1. cubic gold (Au) (#225): rev-vdW-DF2 bulk modulus B<sub>0</sub> 157 GPa; vs measured: bulk modulus = 167 GPa (fcc, ultrasonic)
2. MgZn4O5 (I-4m2): rigid-ion Morse (force field) bulk modulus B<sub>0</sub> 145 GPa
3. L21 Zn<sub>2</sub>AgAu: DFT (PBE) bulk modulus B<sub>0</sub> 106 GPa
4. cubic Tl<sub>3</sub>Na (#221): MACE-MPA-0 (machine-learned potential) bulk modulus B<sub>0</sub> 21 GPa
5. tetragonal hafnium oxide: r2SCAN meta-GGA bulk modulus B<sub>0</sub> 203 GPa; vs measured: HfO2 (PbCl2 type, Pnma): bulk modulus = 340 GPa
6. cubic WAgO<sub>3</sub> (#221): MACE-MPA-0 (machine-learned potential) bulk modulus B<sub>0</sub> 172 GPa
7. rhombohedral SnSi<sub>4</sub>CGe<sub>4</sub> (#160): PET-MAD-S 1.6 (machine-learned potential) bulk modulus B<sub>0</sub> 80 GPa
8. Zn5S3SeTe (R3m): MACE-MPA-0 (machine-learned potential) bulk modulus B<sub>0</sub> 57 GPa